chalcopyrite BCuS2, under biaxial strain of -0.8% in the (100) plane | hybrid DFT (HSE06) | lattice constant c: 8.877 Å | density: 4.105 g/cm³ | mean distance to the nearest neighbour: 2.019 Å | shortest distance from S to its first shell of neighbours: 1.930 Å | longest distance from S to its first shell of neighbours: 1.935 Å | strain normal to the (100) plane: 0.770 %; vs measured: unstrained BCuS2 (I-42d): a = 5.044, c = 8.947 Å (powder X-ray diffraction)
ZnCoCr3AlSe8 [R3m] | MACE-MPA-0 (machine-learned potential) (remark: not the ground state) | shear modulus (Hill average): 28.05 GPa | Young's modulus (Hill average): 73.89 GPa | elastic constant C11: 110.1 GPa | elastic constant C12: 51.22 GPa | elastic constant C13: 43.38 GPa | elastic constant C33: 109.3 GPa
C10H6O6 [#15] | evGW0@r2SCAN | calculated band gap: 5.09 eV
wurtzite cadmium(II) sulfide [#186], wurtzite input cell | hybrid DFT (HSE06) | calculated band gap: 2.29 eV; vs measured: band gap = 2.42 eV
In3MnS8Zn2 [#166] | DFT (LDA) | net magnetic moment: 0.16 μB/atom
YbOCl [R-3m], -2% uniaxial strain along [11-20] | MS1 | mean electron effective mass: 1.22 m_e
CH2ClI [Pna21], +1% biaxial strain in the (001) plane, other dimensions held | r2SCAN+D3(BJ) | calculated smallest direct gap: 3.801 eV
Mg3Ni4Sr2Zn3 [#10] | OFR2 | volume: 17.9 Å³/atom
Ga2Al2Te5Se [P1] | DFT (r2SCAN) | hole mass (harmonic mean over directions): 0.397 m_e
Ag5NbZn4 [#123] | hybrid DFT (HSE06) | density of states within about 0.2 eV of the Fermi level: 0.323 states/eV per atom
CrMnGe [P63/mmc] | DFT-PBEsol | density of states within about 0.2 eV of the Fermi level: 1.324 states/eV per atom | spin polarisation near the Fermi level: -8.37 % | largest spin moment on one atom: 1.190 μB | magnetocrystalline anisotropy (positive for an easy axis): 0.015 meV/atom | magnetocrystalline anisotropy per volume (positive for an easy axis): 0.202 MJ/m³ | orbital moment of the most magnetic element: 0.027 μB
calcium ferrite-type CaAl2O4 [#62], under biaxial strain of +3% in the (001) plane | PET-OMat-S (machine-learned potential) | energy relative to the unstrained cell: 18.20 meV/atom | mean in-plane stress, positive in tension: 9.413 GPa